Ac2IrTl4In4 (#123)
functional: r²SCAN
atomic volume: 28.2 Å^3/atom

Ga3AsO6 (Pm)
functional: r2SCAN+D4
density ρ: 5.07 g/cm³
energy relative to the most stable decomposition products: 65 meV per atom

CaLu2C6 (#12)
functional: r²SCAN
density ρ: 6.34 g/cm³
cohesive energy per atom: 6.52 eV atom⁻¹
Fermi-level density of states: 0.173 per eV per atom

CaCu5-type LaNi5
functional: r²SCAN
magnetization M: 0.30 μ_B/atom

Na2CN2 (#12), temperature: 300
functional: Boltzmann equation in PET-MAD (on a structure that the potential relaxed and DFT didn't)
phonon mean-free-path at a normalised accumulated thermal conductivity of 0.5 at 300 K (Peierls–Boltzmann equation, ML interatomic potential): 6.3 nm

KScTe2 (#166)
functional: PBEsol
ΔEf: -1.25 eV atom⁻¹

ZnAl2S4 (#166)
functional: r²SCAN
atomic volume: 20.6 Å^3/atom
lab value: ZnAl2S4 (Fd-3m): volume = 17.88 Å³/atom (diffraction)

MgZrO3 (#161)
functional: r²SCAN
hydrostatic piezoelectric strain constant: 3.7 pC/N
lowest eigenvalue of the piezoelectric strain tensor d_3jk (field along polar axis 3): 1.1 pC/N
maximum shear piezoelectric coefficient: 9.2 pC/N
largest squared coupling factor of the thickness-shear mode: 3.3 %

InTeCl (#14)
functional: r2SCAN+rVV10
effective mass of electrons: 1.37 m0

Au2TlSb (#187)
functional: anisotropic Eliashberg theory in PBEsol
superconducting transition temperature from anisotropic Eliashberg theory: 0.7 K

RePCl (#14), temperature: 300
functional: Boltzmann equation in PET-MAD, on a structure that the potential relaxed and DFT didn't
relative coherence contribution to the lattice thermal conductivity at 300 K (BTE, machine-learned potential): 1 %
relative weight of the four-phonon channel in the scattering of phonons that carry heat, from MLIP-based Boltzmann transport at 300 K: 4 %
phonon mean-free-path at a normalised accumulated thermal conductivity of 0.5 at 300 K (Peierls–Boltzmann equation, ML interatomic potential): 54.1 nm

CsSbO2 (#15)
functional: the Bethe-Salpeter equation (on r2SCAN's bands)
BSE binding energy of the lowest singlet exciton: 0.931 eV
energy of the first bright exciton relative to the lowest singlet exciton: 494 meV
total oscillator strength f_tot of the first bright exciton: 0.22 per nm³
exciton singlet–triplet splitting: 484.5 meV

LiSnP (#186)
functional: HSE06
computed energy gap: 0.63 eV

NaAlTe2 (I4/mcm)
functional: r2SCAN, of the electrons alone, at long wavelengths
Δn: 0.293
optical refractive index: 2.570

CsICl2 (R-3m)
functional: rev-vdW-DF2
density ρ: 3.96 g/cm³
energy relative to the most stable decomposition products: -44 meV per atom
lab value: density = 3.86 g/cm³

Zr5Si3S (#193)
functional: PBEsol
bulk resistivity times mean free path, ρ0λ: 27.1 10⁻¹⁶ Ω m²
ρλ along the best axis: 18.7 10⁻¹⁶ Ω m²
ρλ along the worst axis: 35.0 10⁻¹⁶ Ω m²
current spin polarization (I_maj − I_min)/(I_maj + I_min): 0.0 %

TaSiS (P4/nmm)
functional: r²SCAN
ΔEf: -0.67 eV atom⁻¹

LiGe2N3 (Imm2)
functional: HSE06
computed smallest direct band-gap energy Eg,dir: 3.39 eV
lab value: LiGe2N3 (Cmc21): band gap = 4.16 eV

CaMg2As2 (#164)
functional: HSE06+D3
computed smallest direct band-gap energy Eg,dir: 2.68 eV
density ρ: 3.59 g/cm³
energy relative to the most stable decomposition products: -115 meV per atom
lab value: density = 3.4 g/cm³ (Al2CaSi2 type, X-ray density)

InTiTaO6 (#14)
functional: evGW0 from r2SCAN
smallest direct gap from eigenvalue self-consistent GW0: 5.77 eV

Hf4CN3 (#65)
functional: r2SCAN, for the best-conducting or the mean polarisation
first plasmon energy Ep (best-conducting or mean polarisation): 2.92 eV

LaTc2Ga2C (#123), at: A
functional: PBEsol, harmonic
minimum PBEsol ω_opt at Γ (< 0 if imaginary): 121 1/cm
highest Γ-point phonon frequency without LO-TO splitting (PBEsol): 500 1/cm
lowest cell-doubling zone-boundary phonon frequency from PBEsol (imaginary frequencies given as negative): -77 1/cm
most negative phonon frequency (PBEsol, 0 if no imaginary modes): -77 1/cm
maximum lattice vibrational frequency at the PBEsol level: 708 1/cm
minimum A-point phonon frequency (PBEsol, imaginary modes given as negative): -77 1/cm

Li3MgPd2Ge2 (#166)
functional: r²SCAN
lowest plasma energy ħω_p over all polarisations: 4.86 eV
α_sol (flat surface): 38 %
−Re(ε)/Im(ε) at a wavelength of 633 nm: 1.14
power reflection coefficient at 633 nm: 59 %
visible light transmittance of a film 10 nm thick: 64 %
633 nm reflectivity contrast between light polarizations: 29 points

TlSbS2 (C2/c)
functional: r²SCAN
effective mass of electrons: 0.57 m0

SrPdIn4 (#63)
functional: r²SCAN
atomic volume: 24.7 Å^3/atom

ordered Sc0.5Al0.5N (#166)
functional: HSE06
computed smallest direct band-gap energy Eg,dir: 3.88 eV

NaCuS (#63)
functional: HSE06
computed energy gap: 1.86 eV

GaAlO3 (#148)
functional: r²SCAN
largest principal effective mass of holes: 2.42 m0
vertical energy spacing from the valence band edge to the next band below: 0.16 eV
minimum energy separation to the next conduction band for states near the CBM: 2.81 eV
minimum energy spacing between the highest and second-highest valence bands near the band edge: 0.01 eV

BiSI (#129)
functional: r2SCAN+rVV10
ΔEf: -0.35 eV atom⁻¹
lab value: BiSI (Pnma): formation enthalpy = -120 kJ/mol (at 298 K, by electromotive force measurements)

BaCuScS3 (Cmcm)
functional: HSE06
computed energy gap: 1.77 eV
lab value: optical gap = 2.06 eV (at an unstated temperature, by diffuse reflectance, on a powder)

ZnGa2O4 (#55)
functional: r²SCAN
ΔEf: -1.88 eV atom⁻¹

Ba2ScSbO6 (#225)
functional: HSE06
computed smallest direct band-gap energy Eg,dir: 5.40 eV
lab value: band gap = 4.2 eV (powder, diffuse reflectance)